Calculated properties

At the DFT-HSE06 level, Li2GeSe3 [Imm2, #44] shows a theoretical smallest direct gap of 1.618 eV. At the DFT-HSE06 level, MgZn2O3 [P-3m1, #164] (under biaxial strain of +1.6% in the (0001) plane, other dimensions fixed) shows a theoretical smallest direct gap of 3.159 eV, an energy relative to the unstrained cell of 6.215 meV/atom and a mean in-plane stress, positive in tension of 6.572 GPa. As measured, MgZn2O3 (alloy, P63mc) has a band gap of 3.99 eV (film, optical transmission).